First-principles data

hexagonal Pt3 Sb1 in P6<sub>3</sub>/mmc; r²SCAN; V/N: 16.8 Å^3/atom
trigonal Mo2 Nb1 Se2 Te4 in P3m1, under an applied pressure of 1.5 GPa; r²SCAN+rVV10; V/N: 24.2 Å^3/atom
cubic Cu3 Ti5 in Im-3m; LDA; V/N: 13.9 Å^3/atom
tetragonal Cu1 Pd5 Ti2 in I4/mmm, -1.2% isotropic strain within the (001) plane; CHGNet 0.3.0 (machine-learned potential); V/N: 14.7 Å^3/atom
cubic Cu1 In1 Ir1 Zr1 in F-43m; PBEsol; V/N: 16.6 Å^3/atom
hexagonal As1 Pt1 Y1 in P6<sub>3</sub>mc; mBEEF; V/N: 20.1 Å^3/atom
cubic As1 Ba2 O6 Y1 in Fm-3m; PET-OMat-S (machine-learned potential); V/N: 14.2 Å^3/atom
orthorhombic Hf1 O8 Si2 Ti1 in C222, uniaxially strained by -1.5% along [010]; PET-MAD-S 1.6+D3(BJ) (machine-learned potential); V/N: 10.5 Å^3/atom
Zr2N in I41/amd; PBEsol; V/N: 16.0 Å^3/atom
orthorhombic Sb<sub>2</sub>Se<sub>3</sub>, -1% isotropic strain within the (010) plane; rVV10; V/N: 28.4 Å^3/atom [experiment: unstrained Sb2Se3 (Pnma): volume 26.92 Å³/atom (diffraction)]
tetragonal Mo1 Zr7 in P4/mmm; MS-B86bl; V/N: 21.7 Å^3/atom
hexagonal ordered ZrSe<sub>1.5</sub>Te<sub>0.5</sub> in P-6m2; r²SCAN+rVV10; V/N: 26.9 Å^3/atom
cubic Ir1 Mg1 Ru1 Ta1 in F-43m; HSEsol; V/N: 14.7 Å^3/atom
trigonal Cd2 Hg1 Te4 Zn1 in P3m1; PET-MAD-S 1.6+D3(BJ) (machine-learned potential); V/N: 32.9 Å^3/atom
monoclinic Cd1 S3 Te1 Zn3 in Cm, uniaxially strained by -1.5% along [100]; r²SCAN; V/N: 22.9 Å^3/atom
RuIr3 in I4/mmm; PBEsol; V/N: 13.9 Å^3/atom